Calculations on β-MoSi2 in P6222 with DFT (LDA) yield an E$_f$ of -0.50 eV per atom. In experiments on MoSi2 (I4/mmm), the formation enthalpy is -31.48 kcal/mol, or -0.455 eV/atom (298 K).

With DFT-PBEsol, we obtain for thiospinel nickel cobalt sulfide an E$_f$ of -0.59 eV per atom.

Calculations on 4H-zinc sulfide in P6$_3$mc (input structure: variant 2 in space group P63mc) with DFT-PBEsol yield an E$_f$ of -0.81 eV per atom. Experimentally, ZnS (F-43m) has a formation enthalpy of -206 kJ/mol (298 K, thermochemical tables).

Calculations on Mg$_2$CdZnS$_4$ in Pm with MACE-MPA-0 (machine-learned potential) yield an E$_f$ of -1.07 eV per atom.

With rev-vdW-DF2, we obtain for PtMoSe$_4$ in P$\bar{3}$m1 an E$_f$ of -0.34 eV per atom.

With DFT-PBEsol, we obtain for In$_2$AlN$_2$As in Pm an E$_f$ of -0.13 eV per atom.

Calculations on LaGdCuO$_4$ in I4mm with MACE-MPA-0 (machine-learned potential) yield an E$_f$ of -2.79 eV per atom.

Calculations on Zr$_2$TiS$_6$ in P$\bar{3}$m1 with DFT-PBEsol (remark: doubtful: it includes the strain energy of another functional's geometry) yield an E$_f$ of -1.25 eV per atom.

With PET-OMat-S (machine-learned potential), we obtain for TaSTe in P-6m2 (remark: doubtful: it includes the strain energy of another functional's geometry) an E$_f$ of -0.61 eV per atom.

Calculations on Cu3AsSe3S in R3m with DFT-PBEsol yield an E$_f$ of -0.02 eV per atom.

Calculations on cubic rubidium germanium bromide in Pm$\bar{3}$m with DFT-PBEsol yield an E$_f$ of -1.23 eV per atom.

Calculations on TaVCN in Cm with DFT-PBE yield an E$_f$ of -0.67 eV per atom.

Calculations on AuIn$_3$ in P6$_3$/mmc with PBE+D4 (remark: doubtful: it includes the strain energy of another functional's geometry) yield an E$_f$ of 0.00 eV per atom.

Calculations on Mg$_2$LiNi$_3$In$_2$ in P$\bar{4}$m2 with r²SCAN+rVV10 (remark: doubtful: it includes the strain energy of another functional's geometry) yield an E$_f$ of -0.21 eV per atom.

With DFT-PBEsol, we obtain for La6AlPb in P4/mmm an E$_f$ of -0.31 eV per atom.

Calculations on Ag$_8$S in Immm with rev-vdW-DF2 (remark: doubtful: it includes the strain energy of another functional's geometry) yield an E$_f$ of 0.17 eV per atom.

With DFT-PBEsol, we obtain for 6H-SiC in P63mc (started as P63mc (form 2)) (remark: doubtful: it includes the strain energy of another functional's geometry) an E$_f$ of -0.27 eV per atom. As measured, it has a formation enthalpy of -65.2 kJ/mol (6H, 298 K).

With SCAN, we obtain for Sr3Zr2O7 in I4/mmm (remark: doubtful: it includes the strain energy of another functional's geometry) an E$_f$ of -3.54 eV per atom.

With vdW-DF-cx, we obtain for In4Ga4SSe7 in P3m1 (remark: doubtful: it includes the strain energy of another functional's geometry) an E$_f$ of -0.49 eV per atom.

Calculations on RuWCN in Pmn2$_1$ with DFT-r2SCAN (remark: doubtful: it includes the strain energy of another functional's geometry) yield an E$_f$ of 0.07 eV per atom.

Calculations on HfTi$_2$Nb$_3$N$_6$ in C2/m with DFT-PBEsol yield an E$_f$ of -1.54 eV per atom.

With PET-MAD-S 1.6 (machine-learned potential), we obtain for TiNb in Pmmn an E$_f$ of 0.10 eV per atom.

Calculations on LaZn$_3$Si$_2$ in P6/mmm (P63/mcm before relaxation) with DFT-r2SCAN yield an E$_f$ of -0.17 eV per atom.

Calculations on TiSn$_4$S$_9$Se in P3m1 with SevenNet-0 (machine-learned potential) (remark: doubtful: it includes the strain energy of another functional's geometry) yield an E$_f$ of -0.52 eV per atom.

With DFT-PBE, we obtain for chromium diboride in P6$_3$/mmc an E$_f$ of -0.41 eV per atom. Experimentally, CrB2 (P6/mmm) has a formation enthalpy of -119 kJ/mol (at 298 K, by solute-solvent drop calorimetry).

Calculations on Ni$_7$Al$_2$Sn$_2$ in P$\bar{6}$m2 with DFT-PBEsol (remark: doubtful: it includes the strain energy of another functional's geometry) yield an E$_f$ of -0.27 eV per atom.

Calculations on In$_7$GaPSb$_7$ in Cm with RPBE (remark: doubtful: it includes the strain energy of another functional's geometry) yield an E$_f$ of -0.12 eV per atom.

Calculations on Ru$_2$RhNiAl$_4$ in R$\bar{3}$m with DFT-PBE yield an E$_f$ of -0.81 eV per atom.

With DFT-PBE, we obtain for Ag$_3$Cu$_3$Sn$_2$ in Pm (remark: doubtful: it includes the strain energy of another functional's geometry) an E$_f$ of 0.06 eV per atom.

With r²SCAN+D3(BJ), we obtain for BiSb$_3$S$_6$ in R3m (remark: doubtful: it includes the strain energy of another functional's geometry) an E$_f$ of -0.34 eV per atom.

Calculations on HgPbS$_2$ in P4/mmm with DFT-r2SCAN (remark: doubtful: it includes the strain energy of another functional's geometry) yield an E$_f$ of -0.32 eV per atom.

With SevenNet-0 (machine-learned potential), we obtain for HfWN$_2$ in P4/mmm an E$_f$ of -0.74 eV per atom.